DFT results

Formula & Space group & System & Functional & Remark & Top optical phonon [cm-1] & expt. \\
\hline
CdSiN₂ & R3̄m & - & PET-OMat-S (machine-learned potential) & without LO-TO splitting & 1197 & - \\
WP₂ & C2/m & (100)-plane biaxial strain: -1.5% & r2SCAN meta-GGA & without LO-TO splitting & 486 & unstrained WP2 (C2/m): highest zone-centre phonon = 508 cm⁻¹ (single crystal, Raman scattering) \\
Nb₃Cu & Pm3̄n & - & r2SCAN meta-GGA & without LO-TO splitting & 247 & - \\
CoBr3 & C2/m & on the lattice of RhBr3 & rVV10 & without LO-TO splitting & 266 & - \\
ordered Hg₀.₄Zn₀.₆Se₀.₈Te₀.₂ & R3m & at p = 6 GPa & DFT (PBEsol) & without LO-TO splitting & 258 & - \\
AuPO4 & C2/c & - & PET-OMAD-S (machine-learned potential) & doubtful: it relaxed to a cell whose proportions differ from the given one's by over 8%; without LO-TO splitting & 1056 & - \\
ordered In₀.₇₅Al₀.₂₅P₀.₇₅Sb₀.₂₅ & R3m & +3.38% [0001]/[112̄0] shear strain & r2SCAN meta-GGA & without LO-TO splitting & 350 & - \\
NiSn & P6₃/mmc & uniaxial strain ∥ [0001]: -1.5% & HSEsol & without LO-TO splitting & 289 & - \\
inverse perovskite Sr₃SnO & - & (001)-plane biaxial strain: -1.2% & r2SCAN meta-GGA & without LO-TO splitting & 270 & - \\
ordered CuIn₀.₅Ga₀.₅O₂ & P2/m & - & r2SCAN meta-GGA & without LO-TO splitting & 696 & - \\
V₂B₃ & Cmcm & +2% (001) biaxial strain, out-of-plane dimension fixed & MACE-MPA-0 (machine-learned potential) & without LO-TO splitting & 882 & - \\
tetragonal ZrO₂ & - & at p = 15 GPa & r2SCAN meta-GGA & without LO-TO splitting & 712 & ZrO2 (tetragonal, P42/nmc) at ambient pressure: highest zone-centre phonon = 648 cm⁻¹ (powder, Raman spectroscopy) \\
FeNi2HgN & P4/mmm & - & SevenNet-l3i5 (machine-learned potential) & without LO-TO splitting & 479 & - \\
TlHgInCl₆ & P312 & - & HSE06 hybrid DFT & without LO-TO splitting & 265 & - \\
CaVZnF₆ & P312 & (0001)-plane biaxial strain: +2.4% & CAM-B3LYP & without LO-TO splitting & 442 & - \\
Bi₂OS₂ & P4/nmm & - & HSE06+D3 & without LO-TO splitting & 497 & - \\
15R-SiC & R3m & (112̄0)-plane biaxial strain: +0.8% & non-SCC DFTB (tight binding) & without LO-TO splitting & 752 & unstrained SiC (15R, R3m): highest zone-centre phonon = 965 cm⁻¹ (Raman) \\
In6PAs5 & C222 & - & r2SCAN meta-GGA & without LO-TO splitting & 305 & - \\
In₂AlN₃ & Fmm2 & - & DFT (PBEsol) & without LO-TO splitting & 680 & - \\
ordered Ga₀.₇₅Al₀.₂₅P₀.₂₅As₀.₇₅ & Pmm2 & uniaxial strain ∥ [010]: +0.75% & DFT (PBEsol) & without LO-TO splitting & 412 & - \\
YCrF₆ & R3̄ & (0001)-plane biaxial strain: -3% & HSE06 hybrid DFT & without LO-TO splitting & 641 & - \\
ordered ScIn₀.₅Ga₀.₅O₃ & P3̄m1 & at p = 1.5 GPa & DFT (PBEsol) & without LO-TO splitting & 660 & - \\
CsNaTeBr₄Cl₂ & C2 & - & r2SCAN meta-GGA & without LO-TO splitting & 250 & - \\
ZrTiS6 & Pm & +5.4% shear strain between [010] and [001] & PET-OMat-S+D3(BJ) (machine-learned potential) & without LO-TO splitting & 549 & - \\